Computed values

LaMn₂Ge₂ (space group I4/mmm), (001)-plane biaxial strain: -1.5% / DFT (PBE) / strain normal to the (001) plane: 1.734 %
LuCoMnO₄ (space group R3m), (0001)-plane biaxial strain: -4.5% / DFT (PBE) / net moment: 0.95 μB per atom
rutile tin dioxide / DFT (PBE) / calculated band gap: 0.63 eV [measured: band gap = 3.6 eV (300 K, optical)]
InNaO (space group P4/mmm), (001)-plane biaxial strain: +2.4% / DFT (PBEsol) / strain normal to the (001) plane: -0.467 %